Calculated properties

r2SCAN shifted to the HSE06 gap run on γ-silver tungstate finished: RI (long-wavelength limit) = 2.08, high-frequency dielectric constant ε∞ = 4.32, refractive index n (λ = 589 nm) = 2.13, V-number = 28, E_onset (direct absorption, α = 1/μm) = 4.29 eV, calculated absorption edge offset above Eg = 0.98 eV
r2SCAN+rVV10 shifted to the HSE06 gap run on Rb2U3SnS8 (R3m, rhombohedral) finished: RI (long-wavelength limit) = 2.33, high-frequency dielectric constant ε∞ = 5.45, refractive index n (λ = 589 nm) = 2.94, double refraction at long wavelengths = 0.464, birefringence at 589 nm = 1.190, E_onset (direct absorption, α = 1/μm) = 2.28 eV
r2SCAN shifted to the HSE06 gap run on germanium dioxide (P1, triclinic) finished: RI (long-wavelength limit) = 1.58, high-frequency dielectric constant ε∞ = 2.50, refractive index n (λ = 589 nm) = 1.60, double refraction at long wavelengths = 0.019, birefringence at 589 nm = 0.020, V-number = 50 [experiment: GeO2 (P42/mnm): electronic permittivity 4.1 (in the basal plane); GeO2 (hexagonal, P3121): size of the birefringence 0.04; GeO2 (quartz, P3121): refractive index 1.735]
r2SCAN+rVV10 shifted to the HSE06 gap run on platinum(IV) sulfate (C2/m, monoclinic) finished: RI (long-wavelength limit) = 1.93, high-frequency dielectric constant ε∞ = 3.74, refractive index n (λ = 589 nm) = 2.00, double refraction at long wavelengths = 0.399, birefringence at 589 nm = 0.455, V-number = 19
r2SCAN shifted to the HSE06 gap run on Rb3CuGe4 (Pmmn, orthorhombic) finished: RI (long-wavelength limit) = 2.88, high-frequency dielectric constant ε∞ = 8.27, refractive index n (λ = 589 nm) = 3.56, double refraction at long wavelengths = 0.707, birefringence at 589 nm = 1.235, E_onset (direct absorption, α = 1/μm) = 1.68 eV
r2SCAN+rVV10 shifted to the HSE06 gap run on Pr4N2Te3 (Pnma, orthorhombic) finished: RI (long-wavelength limit) = 2.86, high-frequency dielectric constant ε∞ = 8.17, refractive index n (λ = 589 nm) = 3.35, double refraction at long wavelengths = 0.153, birefringence at 589 nm = 0.493, E_onset (direct absorption, α = 1/μm) = 1.89 eV
r2SCAN shifted to the HSE06 gap run on KCa(NH2)3 (P2_1/c, monoclinic) finished: RI (long-wavelength limit) = 1.63, high-frequency dielectric constant ε∞ = 2.66, refractive index n (λ = 589 nm) = 1.66, double refraction at long wavelengths = 0.061, birefringence at 589 nm = 0.080, V-number = 31
r2SCAN+U shifted to the HSE06 gap run on Na6MnF8 (Fm-3m, cubic) finished: RI (long-wavelength limit) = 1.35, high-frequency dielectric constant ε∞ = 1.83, refractive index n (λ = 589 nm) = 1.36, V-number = 85, E_onset (direct absorption, α = 1/μm) = 7.02 eV, calculated absorption edge offset above Eg = 2.17 eV
r2SCAN+rVV10 shifted to the HSE06 gap run on C8H10ClN3O2 (P-1) finished: RI (long-wavelength limit) = 1.74, high-frequency dielectric constant ε∞ = 3.03, refractive index n (λ = 589 nm) = 1.78, double refraction at long wavelengths = 0.255, birefringence at 589 nm = 0.286, V-number = 25
r2SCAN shifted to the HSE06 gap+SOC run on bismuth sulfobromide (Pnma, orthorhombic) finished: RI (long-wavelength limit) = 2.83, high-frequency dielectric constant ε∞ = 7.98, refractive index n (λ = 589 nm) = 3.39, double refraction at long wavelengths = 0.158, birefringence at 589 nm = 0.196, E_onset (direct absorption, α = 1/μm) = 2.06 eV
r2SCAN shifted to the HSE06 gap run on BaSrCl2F2 (P4mm, tetragonal) finished: RI (long-wavelength limit) = 1.68, high-frequency dielectric constant ε∞ = 2.81, refractive index n (λ = 589 nm) = 1.69, double refraction at long wavelengths = 0.012, birefringence at 589 nm = 0.013, V-number = 59
r2SCAN shifted to the HSE06 gap run on Zr2ON2 (P1) finished: RI (long-wavelength limit) = 2.57, high-frequency dielectric constant ε∞ = 6.62, refractive index n (λ = 589 nm) = 2.70, double refraction at long wavelengths = 0.036, birefringence at 589 nm = 0.041, V-number = 15
r2SCAN+rVV10 shifted to the HSE06 gap run on Rb4Sm3NpS8 (R-3m, rhombohedral) finished: RI (long-wavelength limit) = 2.19, high-frequency dielectric constant ε∞ = 4.81, refractive index n (λ = 589 nm) = 2.40, double refraction at long wavelengths = 0.183, birefringence at 589 nm = 0.367, E_onset (direct absorption, α = 1/μm) = 1.88 eV
r2SCAN+U shifted to the HSE06 gap run on Ba3VO5 (P4/ncc, tetragonal) finished: RI (long-wavelength limit) = 1.93, high-frequency dielectric constant ε∞ = 3.73, refractive index n (λ = 589 nm) = 1.97, double refraction at long wavelengths = 0.026, birefringence at 589 nm = 0.023, E_onset (direct absorption, α = 1/μm) = 3.51 eV
r2SCAN shifted to the HSE06 gap run on K3PdH3 (P42/mnm) finished: RI (long-wavelength limit) = 1.94, high-frequency dielectric constant ε∞ = 3.75, refractive index n (λ = 589 nm) = 2.15, double refraction at long wavelengths = 0.053, birefringence at 589 nm = 0.148, E_onset (direct absorption, α = 1/μm) = 2.58 eV
r2SCAN+U shifted to the HSE06 gap run on Li2Ni2PdO6 (C2/m, monoclinic) finished: RI (long-wavelength limit) = 2.43, high-frequency dielectric constant ε∞ = 5.91, refractive index n (λ = 589 nm) = 2.63, double refraction at long wavelengths = 0.452, birefringence at 589 nm = 0.518, E_onset (direct absorption, α = 1/μm) = 2.35 eV